Computed values

* Ga- and Ta-codoped o-Hf0.5Zr0.5O2 (Pca2₁), Ga at 3.12% and Ta at 3.12% of the cation sublattice, zero pressure, one Hf15Zr15GaTaO64 SQS: LDA (remark: not checked against measurements) lattice constant a 5.195 Å, lattice constant b 4.985 Å, lattice constant c 5.006 Å
* zinc blende GaN with Sc on 25% of the cation sites, stress-free, one quasi-random Ga36Sc12N48 cell: PBEsol lattice constant a 4.586 Å
* perovskite SrHfO3 with 6 Sr replaced by Ca in a supercell of 8 formula units, single quasirandom supercell, fully relaxed at zero pressure, P21/m phase, pseudocubic lattice parameters a ≤ b ≤ c: PBEsol (remark: not checked against measurements) lattice constant a 3.995 Å, lattice constant b 4.000 Å, lattice constant c 4.008 Å, volume per formula unit 64.02 Å³, mean bond angle at the anions that join octahedra 148.2 degrees, largest deviation of a cell angle from 90° 1.5 degrees
* Tl9Pd13 (space group P-3m1): r2SCAN lattice constant a 9.073 Å, lattice constant c 5.696 Å; vs expt.: a = 8.958, c = 5.623 Å (diffraction)
* polar orthorhombic (space group No. 29) Hf0.5Zr0.5O2 co-substituted with Y (6.25% of cation sites) and Ti (3.12% of cation sites) plus compensating O-site vacancies (1.56% of O sites), zero pressure, one Zr15Hf14Y2TiO63 SQS: PBEsol (remark: not checked against measurements) lattice constant a 5.238 Å, lattice constant b 5.055 Å, lattice constant c 5.081 Å
* polar orthorhombic (space group No. 29) Hf0.5Zr0.5O2 co-substituted with Al (12.5% of cation sites) and Ce (6.25% of cation sites) plus compensating O-site vacancies (3.12% of O sites), zero pressure, one Hf13Zr13Al4Ce2O62 SQS: r2SCAN (remark: not checked against measurements) lattice constant a 5.269 Å, lattice constant b 5.010 Å, lattice constant c 5.088 Å
* AgZr2 (space group I4/mmm): RPBE lattice constant a 3.282 Å, lattice constant c 12.290 Å; vs expt.: a = 3.246, c = 12.004 Å (MoSi2 type)
* SrTiO3 perovskite with 2 Ga on Ti sites and 1 oxygen vacancy per 8 f.u., lowest-energy ordering sampled, stress-free Pm structure, pseudocubic axes labeled so that a ≤ b ≤ c: PBEsol (remark: not checked against measurements; its symmetry isn't settled) lattice constant a 3.873 Å, lattice constant b 3.886 Å, lattice constant c 3.893 Å, volume per formula unit 58.60 Å³, mean bond angle at the anions that join octahedra 171.2 degrees
* h-BN-like ZnO with 33.3% Mg substitution on the cation sublattice, layers constrained to be planar, zero pressure, one Zn32Mg16O48 SQS: LDA (remark: not checked against measurements) lattice constant a 3.406 Å, lattice constant c 4.298 Å
* polar orthorhombic (Pca21) HfO2 with Ba on 3.12% of the cation sites and compensating vacancies on 1.56% of the O sites, (001) film at 0% biaxial strain, one quasi-random Hf31BaO63 cell: PBEsol (remark: not checked against measurements) lattice constant a 5.249 Å, lattice constant b 5.020 Å, lattice constant c 5.069 Å
* mitrofanovite Pt3Te4: r2SCAN (remark: without dispersion, so weakly bound layers or chains may lie too far apart) lattice constant a (hexagonal axes) 4.007 Å, lattice constant c (hexagonal axes) 37.001 Å
* BaAl2Si2 (space group Cmcm), axes a < c < b: r2SCAN lattice constant a 4.329 Å, lattice constant b 10.781 Å, lattice constant c 10.266 Å
* cubic rocksalt (B1) GaN with 33.3% lutetium substitution on the cation sublattice, zero pressure, one Ga32Lu16N48 SQS: LDA (remark: not checked against measurements) lattice constant a 4.416 Å
* TiO2 in its rutile form, (110) film strained 25% of the way to the lattice of RhO2, space group Ima2, the ideal rutile cell's axes a ≤ b: r2SCAN+rVV10 (remark: not checked against measurements; its symmetry isn't settled) lattice constant a 4.561 Å, lattice constant b 4.561 Å, lattice constant c 2.984 Å, volume per formula unit 31.05 Å³, largest deviation of a cell angle from 90° 0.1 degrees
* Bi5ZnK6 (space group Pmmn), a < c < b: r2SCAN (remark: without dispersion, so weakly bound layers or chains may lie too far apart) lattice constant a 5.536 Å, lattice constant b 15.342 Å, lattice constant c 11.585 Å
* rutile TiO2 with 2 Zr for Ti in 8 formula units, one quasi-random cell, stress-free, space group P1, the ideal rutile cell's axes a ≤ b: PBEsol (remark: not checked against measurements) lattice constant a 4.670 Å, lattice constant b 4.672 Å, lattice constant c 3.017 Å, volume per formula unit 32.92 Å³, largest deviation of a cell angle from 90° 0.1 degrees